Simulation summary

Crystal; Symmetry; System; Theory; Remark; V/N [Å^3/atom]; measured
In3GaSe4; P3m1; -2% uniaxial strain along [11-20]; PBE+D3(BJ); -; 28; -
tetragonal zircon BiVO4; -; -; PET-OMAD-S (machine-learned potential); -; 14; volume 14.63 Å³/atom (diffraction)
zinc-blende CdS; -; -; PET-OMat-S (machine-learned potential); -; 26; volume 24.81 Å³/atom (diffraction)
Dy2O2Te; No. 139; -0.75% biaxial strain in the (001) plane; CHGNet 0.3.0 (machine-learned potential); -; 19; unstrained Dy2O2Te (I4/mmm): volume 19.09 Å³/atom (diffraction)
Y2PdInSi4; No. 123; -; DFT-PBE; -; 19; -
ordered Sc0.25Ga0.25Al0.5N; No. 6; +0.8% biaxial strain in the (001) plane; PET-MAD-S 1.6 (machine-learned potential); -; 12; -
MnTe; No. 63; -2.4% uniaxial strain along [010]; MACE-MPA-0 (machine-learned potential); doubtful: it relaxed to a cell whose proportions differ from the given one's by over 8%; 24; unstrained MnTe (P63/mmc): volume 26.62 Å³/atom (diffraction)
Hg2O; No. 224; -; PBE+U; -; 24; -
CoAgAl; No. 107; -1.6% uniaxial strain along [001]; rev-vdW-DF2; -; 14; -
Zr3HfO8; P4/mmm; at 4.5 GPa; r²SCAN+SOC; -; 11; -
Mo; -; -; r²SCAN+rVV10; -; 16; volume 15.57 Å³/atom (diffraction)
Zr2HfCN2; No. 156; -; DFT-PBE; -; 12; -
Mg2Cd2CaZnO6; No. 8; -; MACE-MPA-0+D3(BJ) (machine-learned potential); -; 14; -
ZnIn2Se4; Fd-3m; -; SevenNet-l3i5 (machine-learned potential); -; 26; ZnIn2Se4 (I-4): volume 26.60 Å³/atom (diffraction)
Ba2Mn2Sb3Bi; No. 71; -; PET-OMat-S (machine-learned potential); -; 31; -
ordered GeS0.5Se0.5; No. 11; -; rev-vdW-DF2; -; 22; -